Computed values

According to GFN1-xTB (tight binding), trigonal MoNbSe3S (space group P3m1) has a mean atomic volume of 18 A^3/atom.
According to LAK, orthorhombic MnCoAs2 (space group Pmn21) (12 GPa) has a calculated Eg of 0.0 eV.
At the DFT (PBEsol) level, trigonal WMo2Se9 (space group P-3m1) shows a formation enthalpy of 0.2 eV atom⁻¹.
According to PBE+U, trigonal MnSr3Ge5O14 (space group P321) has an a of 8.385 Å and a lattice constant c of 5.292 Å.
According to DFT (PBE), monoclinic Ni3PtGe4 (space group Pm) has a density of states at the Fermi energy of 0.359 states/eV per atom.
According to vdW-DF2, orthorhombic CaBaSi4 (space group C2221) has a calculated Eg of 0.0 eV.
At the optB88-vdW level, trigonal PtHfSe4 (space group P-3m1) shows an average DOS within approximately ±0.2 eV of the Fermi level of 0.106 states/eV per atom.
According to DFT (r2SCAN), LuScTi2O7 (space group C2/m) has a crystal density of 4.712 g/cm3, an avg. NN distance rNN of 1.888 Å, an a of 11.22 Å, a b-axis lattice constant of 9.074 Å, a lattice constant c of 6.493 Å and a cell angle beta (conventional cell) of 114.3 deg.
According to DFT (PBE), GeO2 (space group P6222) (on the lattice of TiO2) has a calculated Eg of 1.3 eV. In the lab, unstrained GeO2 (rutile, P42/mnm) shows a band gap of 4.68 eV.
At the DFT (PBE) level, tetragonal TaTiO4 (space group I-4m2) (+2% uniaxial deformation along [100]) shows an average DOS within approximately ±0.2 eV of the Fermi level of 0.587 states/eV per atom, a DOS spin polarization near EF of 84.47 %, a largest local magnetic moment (spin contribution) of 0.635 μB, an E_strained − E_unstrained of 0.604 meV atom⁻¹ and a σ (uniaxial, tension positive) of 1.995 GPa.
According to DFT (PBEsol), hexagonal TaCsS3 (space group P63mc) has a mean atomic volume of 27 A^3/atom.
According to Stillinger-Weber (force field), tetragonal Hg5S3Te2 (space group I-4m2) (remark: without LO-TO splitting) has an ω_max(Γ) of 340 cm-1.
According to DFT (PBEsol), monoclinic AlSc7N8 (space group C2/m) (+1% uniaxial deformation along [010]) has an E_strained − E_unstrained of 1.337 meV atom⁻¹ and a σ (uniaxial, tension positive) of 3.924 GPa.
At the PW91 level, ZnSnO3 (space group C2/m) (-1.5% uniaxial strain along [001]) shows a mean atomic volume of 13 A^3/atom.
According to PBE+D3(BJ), orthorhombic VLaN2Br2 (space group Pmm2) has a formation enthalpy of -1.1 eV atom⁻¹.
According to DFT (r2SCAN), tetragonal Al4RhRu3 (space group P4/mmm) (P4/mmm-ordered, unlike-pair fraction 33%) has a mean atomic volume of 13 A^3/atom.
At the rev-vdW-DF2 level, double perovskite BYNO shows a mean atomic volume of 15 A^3/atom. In experiments on it, the volume is 14.99 Å³/atom (diffraction).
According to MACE-MPA-0 (machine-learned potential), monoclinic Pt4Ni4Ge3Ti5 (space group Pm) has a polycrystalline shear modulus in the Voigt-Reuss-Hill approximation of 37.51 GPa, a Hill Young's modulus EH of 103.3 GPa, a VRH Poisson's ratio of 0.378, a longitudinal wave speed cL in a polycrystal of 4.273 km/s, a vt (polycrystal) of 1.894 km/s and a Debye temperature from elastic constants of 260.3 K.
According to optB88-vdW, ZrMoP (space group P-62m) (remark: doubtful: it includes the strain energy of another functional's geometry) has a formation enthalpy of -1.0 eV atom⁻¹.
At the DFT (PBE) level, orthorhombic VWO4 (space group Cmmm) (-2.4% uniaxial deformation along [100]) shows a mean atomic volume of 11 A^3/atom.
According to DFT (PBEsol), monoclinic MoNa2O3 (space group C2/m) has an average DOS within approximately ±0.4 eV of the Fermi level of 0.354 states/eV per atom.
According to RPBE, trigonal Al3GaAs4 (space group P-3m1) has an average DOS within approximately ±0.2 eV of the Fermi level of 0.293 states/eV per atom.
According to DFT (r2SCAN), ScAlO3 (space group Cm) (remark: doubtful) has a directionally averaged hole effective mass (harmonic mean) of 1.621 m_e.
According to DFT (PBE), NdAlO3 (space group R-3c) has a formation enthalpy of -3.2 eV atom⁻¹. Experimentally, it has a formation enthalpy of -1794.1 kJ/mol (perovskite, 298 K).